B5N3P2 in Cm / PET-OMAD-S (machine-learned potential) / bulk elastic modulus 141 GPa
magnesium fluoride in No. 205, at 8 GPa / DFT (PBEsol) / volume per atom 9.4 A^3/atom [experiment: MgF2 (P42/mnm) at ambient pressure: volume 10.87 Å³/atom (diffraction)]
K3ScCl6 in No. 148 / HSE06 hybrid DFT (remark: without LO-TO splitting) / ω_max(Γ) 282 cm-1
mercury(II) metavanadate in No. 12 / PET-OMat-S (machine-learned potential) / bulk elastic modulus 42 GPa
HfPt3S8 in No. 164, +3% biaxial strain in the (0001) plane / r²SCAN+D3(BJ) / lattice constant a 3.673 Å / unit-cell edge length c 20.38 Å / density 7.116 g/cm^3 / mean NN distance 2.449 Å / shortest Pt–X distance (X in the first shell) 2.414 Å / distance from Pt to its farthest first-shell neighbor 2.419 Å
CaYSi2 in No. 38 / DFT (PBEsol) / density of states within about 0.2 eV of the Fermi energy 0.560 states/eV per atom / mean carrier speed at the Fermi energy 3.450 10⁵ m/s / Voigt–Reuss–Hill shear modulus 54.16 GPa / VRH Young's modulus 131.1 GPa / direction-averaged ωp 3.214 eV / ρ × λ (directional average) 19.40 10⁻¹⁶ Ω m²
Ba2NbS2Se2 in No. 139 / TPSS / volume per atom 27.4 A^3/atom
V2Co in No. 69 / DFT-LDA / density of states within about 0.2 eV of the Fermi energy 1.378 states/eV per atom / mean carrier speed at the Fermi energy 2.711 10⁵ m/s
Re3Si in Pm-3n / HSE06 hybrid DFT / formation energy from the elements 0.22 eV per atom [experiment: Re3Si (phase not stated): formation enthalpy -12.6 kcal/mol (298 K)]
lanthanum tantalate in No. 15 / r2SCAN meta-GGA / volume per atom 13.8 A^3/atom [experiment: LaTaO4 (Cmc21): volume 13.61 Å³/atom (diffraction)]
Na2TeBr6 in No. 225 / r2SCAN meta-GGA / calculated direct gap Eg,dir 2.348 eV
Ba4ZrSnO8 in Cmmm / SOGGA11-X (remark: doubtful: it includes the strain energy of another functional's geometry) / energy relative to the composition-weighted average of Ba2ZrO4 and Ba2SnO4 in their I4/mmm forms -5.960 meV/atom
Cu3AsSe4 in No. 215, at 1 GPa / DFT (PBEsol) (remark: without LO-TO splitting) / ω_max(Γ) 225 cm-1
RbBrCl2 in No. 166 / vdW-DF-cx / bulk elastic modulus 13 GPa
Cs2AgRhCl6 in No. 164, +2% biaxial strain in the (10-10) plane, other dimensions held / r2SCAN meta-GGA / lowest zone-center optical phonon frequency (negative if imaginary) 40.32 cm-1 / relative permittivity εr (electronic contribution, averaged over directions) 3.023 / directionally averaged long-wavelength refractive index 1.739
Sn2GeC9 in P3m1 / SevenNet-l3i5 (machine-learned potential) / stiffness matrix element C11 512.6 GPa / stiffness matrix element C12 194.8 GPa / stiffness matrix element C13 9.91 GPa / stiffness matrix element C33 67.88 GPa / stiffness matrix element C44 -8.66 GPa
Sc2YAl2N5 in No. 160, +3% biaxial strain in the (0001) plane / HSE06 hybrid DFT / calculated direct gap Eg,dir 2.473 eV / energy difference ΔE with respect to the unstrained lattice 29.50 meV/atom / avg. in-plane stress (+ = tension) 14.02 GPa
strontium orthoplumbate in No. 64 / DFT-LDA (remark: doubtful: it includes the strain energy of another functional's geometry) / formation energy from the elements -2.34 eV per atom [experiment: Sr2PbO4 (Pbam): formation enthalpy -1565 kJ/mol, or -2.317 eV/atom (powder, 298.15 K, isoperibol solution calorimetry in 6M HCl)]
CaMg2AsP in No. 156, 1 + 1 superlattice / DFT (PBEsol) / volume per atom 22.0 A^3/atom
BaLa2Hg3 in No. 123, on the lattice of CaLa2Hg3 / r2SCAN meta-GGA (remark: without LO-TO splitting) / ω_max(Γ) 104 cm-1
Ga5Al3TeSe7 in No. 156 / HSE06+D3(BJ) (remark: without LO-TO splitting) / ω_max(Γ) 472 cm-1
LiCdAlTe3 in Cm / r2SCAN meta-GGA / formation energy from the elements -0.74 eV per atom
SnSi3 in No. 164, +3% uniaxial strain along [0001] / r2SCAN meta-GGA / average transverse strain -0.402 %
NbMo3CN in No. 44 / r2SCAN meta-GGA / bulk resistivity at room temperature 39.6 uOhm cm
InGaMgO4 in No. 74 / r²SCAN+D4 / mh* (harmonic average over directions) 1.374 m0
Ag2ZnVTe4 in I-4 / PBEsol+SOC / density of states within about 0.2 eV of the Fermi energy 0.365 states/eV per atom / maximum site-projected spin moment 1.303 μB / maximum absolute local orbital moment 0.019 μB
Ni6SiAs in No. 123 / r2SCAN meta-GGA / volume per atom 10.8 A^3/atom
InAl3P3Sb in No. 25, on the lattice of GaAl3P3Sb / DFT (PBEsol) / calculated VBM–CBM gap 0.69 eV
Au2SbAsS4 in No. 1, -3% biaxial strain in the (010) plane, other dimensions held / r2SCAN meta-GGA / static relative permittivity 21.2
1T-vanadium diselenide / r²SCAN+rVV10 / volume per atom 20.5 A^3/atom
HfAgZn2 in No. 216 / PET-OMat-S (machine-learned potential) / formation energy from the elements -0.08 eV per atom
CaBa2Br6 in R-3m / r²SCAN+rVV10 / lowest zone-center optical phonon frequency (negative if imaginary) 19.30 cm-1